r2SCAN gives orthorhombic Sr₅Ga₆O₁₄ in Cmc2₁, orthorhombic a density of 4.86 g/cm³, an energy above competing phases of 7 meV/atom and a cohesive energy of 5.19 eV/atom.
r2SCAN+rVV10 predicts that tetragonal La₅Os₂Si₂Sb₂O₃Br in P4/nmm, tetragonal has a net magnetic moment of 0.00 μB per atom.
r2SCAN predicts that tetragonal Ca₄CdO₅ in I4/mmm, tetragonal has a shear modulus of 76 GPa and a Young's modulus of 190 GPa.
r2SCAN+rVV10 predicts that orthorhombic LiGaSn₂O₆ in Pnn2, orthorhombic has a bulk modulus of 169 GPa.
HSE06 predicts that rhombohedral NaTl₄Nb₃O₁₄ in R3̄m, rhombohedral has a calculated band gap of 2.04 eV.
r2SCAN+U gives CaCdCo6F16 in I422 a net magnetic moment of 0.25 μB per atom.
r2SCAN gives a neutral Cu vacancy defect in monoclinic CuAlGeSiP₄ in Pc, monoclinic a change of the net moment by a vacancy of 0.00 μB.
r2SCAN predicts that triclinic Sr₇Mg₅Si₈O₂₈ in P1, triclinic has a volume of 13.6 Å³ per atom.
r2SCAN gives hexagonal BaZnSi in P6₃/mmc, hexagonal a net magnetic moment of 0.00 μB per atom.
r2SCAN gives hexagonal Zn₃Ga₄Al₃Ge₃N₁₃ in P6₃, hexagonal a net magnetic moment of 0.00 μB per atom.
HSE06 predicts that tetragonal InGaTeO₆ in P4₂nm, tetragonal has a calculated least direct gap of 2.72 eV and a calculated band gap with spin-orbit coupling of 2.72 eV.
r2SCAN gives rhombohedral YAg₆F₁₂ in R3̄, rhombohedral a volume of 15.3 Å³ per atom.
r2SCAN predicts that CsTa2W7Si18C2N34 in Amm2 has a formation energy of -1.05 eV per atom.
r2SCAN+U gives Cr2Ti2O7 in P-1 a largest atomic moment of 2.39 μB, a magnetisation of 0.00 T and a lead of parallel spins over the best other order of -14 meV per magnetic atom.
r2SCAN gives NaPd2Si2 in I4/mmm a formation energy of -0.49 eV per atom.
r2SCAN predicts that tetragonal KBa₄O₄ in I4/m, tetragonal has a volume of 24.5 Å³ per atom.
As measured, Bi4Si3O12 (I-43d) has an optical gap of 4.35 eV (single crystal, transmission cut-off wavelength). r2SCAN+rVV10 gives eulytite (bismuth orthosilicate) a calculated band gap of 4.55 eV.
r2SCAN+D4 gives HfSiTe in P-3m1 a formation energy of -0.65 eV per atom.
r2SCAN+U+rVV10 predicts that Mn13(As6O12)2(OH)14 in P-1 has a shear modulus of 10 GPa and a Young's modulus of 26 GPa.
r2SCAN predicts that La3CBi in Cmmm (remark: the magnetic order is undecided) has a net magnetic moment of 0.09 μB per atom.
r2SCAN predicts that monoclinic Gd₈OsTa₇O₃₂ in C2, monoclinic has a bulk modulus of 156 GPa.
r2SCAN predicts that a (201) slab of tetragonal La₃Tl₂ in P4/mbm, tetragonal (remark: on (201), next to La) has a barrier to splitting gaseous CH4 in r2SCAN of 0.56 eV, a barrier to splitting adsorbed CH4 in r2SCAN of 0.77 eV, a transition-state energy for splitting CH4 in r2SCAN of 0.56 eV and an energy of CH4's fragments side by side in r2SCAN of -1.09 eV.
the study of a defect (r2SCAN+rVV10, against HSE06's band edges, with one trapped carrier's self-interaction removed) predicts that a N dopant on a Te site in tetragonal Mg₄Te₂SeS in I4̄2m, tetragonal has a defect's formation energy in mid-gap, under the growth that favours it of 1.48 eV.
derived from HSE06, and from the study of doping limits (r2SCAN+rVV10, against HSE06's band edges) gives orthorhombic SrCaCuH₅ in Ama2, orthorhombic a span between the two doping limits of 1.53 eV.